Computed values

When GaBP₂ (space group R3m) (+4.5% axial strain in the [112̄0] direction) is calculated with DFT-PBEsol, the volume per atom is 16.1 Å³/atom.

When cubic diamond (carbon) (at 8 GPa) is calculated with PBE0@PBE, the calculated energy gap is 5.97 eV. Measurements on C (diamond, Fd-3m) at ambient pressure find a band gap of 5.5 eV (298 K).

We ran DFT-PBEsol on rock salt rubidium bromide and found that its Poisson's ratio (Hill) is 0.287, its speed of sound (longitudinal, polycrystalline) is 2.608 km s⁻¹, its aggregate shear-wave velocity VS is 1.426 km s⁻¹ and its θD from the mean sound velocity is 138.3 K. Measurements on it find a Poisson's ratio of 0.29 (polycrystal, 298 K), a longitudinal speed of sound of 2.591 km/s (isotropic speed), a transverse speed of sound of 1.403 km/s (isotropic speed) and a Debye temperature of 130 K (calorimetric, fit at T near theta/2).

When metallic silver (Ag) (-1% isotropic strain within the (001) plane) is calculated with PBE+D3(BJ), the volume per atom is 16.8 Å³/atom. When unstrained Ag (Fm-3m) is measured, the volume is 17.05 Å³/atom (293 K, diffraction).

When Co4HfZrSi4 (space group Cmmm) is calculated with DFT (LDA), the E_f is -0.88 eV per atom.

We ran DFT-PBEsol on 3R-silver indium oxide (+1.2% isotropic strain within the (0001) plane) (remark: without LO-TO splitting) and found that its highest-frequency Γ mode without LO–TO splitting is 595 cm-1. Measurements on unstrained AgInO2 (3-layer polytype, R-3m) find a highest zone-centre phonon of 614 cm⁻¹ (powder, Raman).

We ran DFT-r2SCAN on B1 hafnium(III) nitride (-2.4% isotropic strain within the (110) plane) and found that its volume per atom is 11.2 Å³/atom. When unstrained HfN (Fm-3m) is measured, the volume is 11.53 Å³/atom (diffraction).

When NiAs-type palladium monotelluride (-2.4% axial strain in the [0001] direction) is calculated with DFT-PBEsol, the intrinsic resistivity at 300 K is 20.2 μΩ·cm. Measurements on unstrained PdTe (NiAs-type hexagonal, P63/mmc) find a resistivity of 61.7 μΩ cm (single crystal, 300 K, four-probe resistivity).

When layered α-lithium metaaluminate (-0.8% isotropic strain within the (112̄0) plane) is calculated with DFT-PBEsol, the cell parameter along the c axis is 14.08 Å, the mass per unit volume is 3.440 g cm⁻³, the avg. NN distance rNN is 1.949 Å, the shortest O–neighbor distance in the first coordination shell is 1.905 Å, the distance from O to its farthest first-shell neighbor is 2.092 Å and the strain along the (112̄0) plane normal is 0.240 %. When unstrained LiAlO2 (α, R-3m) is measured, a = 2.799, c = 14.18 Å and the density is 3.41 g/cm³.

When hcp Y (space group P63/mmc) is calculated with DFT-PBEsol (remark: doubtful), the average linear thermal expansion coefficient at room temperature is 7.141 ppm/K. Experimentally, it has a linear thermal expansion coefficient of 10.6 10⁻⁶/K (hcp).

When O3-sodium cobalt oxide is calculated with DFT-PBEsol (remark: without LO-TO splitting), the highest-frequency Γ mode without LO–TO splitting is 578 cm-1. In experiments on it, the highest zone-centre phonon is 586 cm⁻¹ (powder, Raman scattering).

When Al₄SbP₃ (space group P4̄3m) is calculated with DFT-PBEsol, the mass per unit volume is 2.983 g cm⁻³, the avg. NN distance rNN is 2.424 Å, the lattice parameter a is 5.642 Å, the average distance from Sb to its 4 nearest neighbors is 2.575 Å and the average distance from P to its 4 nearest neighbors is 2.402 Å.

We ran DFT-PBE on B₃N₂As (space group I4̄m2) and found that its electron effective mass is 0.29 m_e.

We ran DFT-r2SCAN on alpha-germanium(II) telluride (+0.75% isotropic strain within the (0001) plane) and found that its strain-induced change in total energy is 0.837 meV per atom and its mean biaxial stress (tension positive) is 0.700 GPa.

We ran PET-OMAD-S (machine-learned potential) on Li₄H₃I (space group Pm3̄m) and found that its VRH shear modulus G is 15.88 GPa, its VRH Young's modulus is 40.68 GPa, its max. Γ phonon freq. (computed cell) is 583.8 cm-1, its Poisson's ratio (Hill) is 0.281, its speed of sound (longitudinal, polycrystalline) is 4.999 km s⁻¹ and its aggregate shear-wave velocity VS is 2.759 km s⁻¹.

When RbBiS2 (space group R-3m) is calculated with DFT-PBEsol, the bulk modulus is 42 GPa.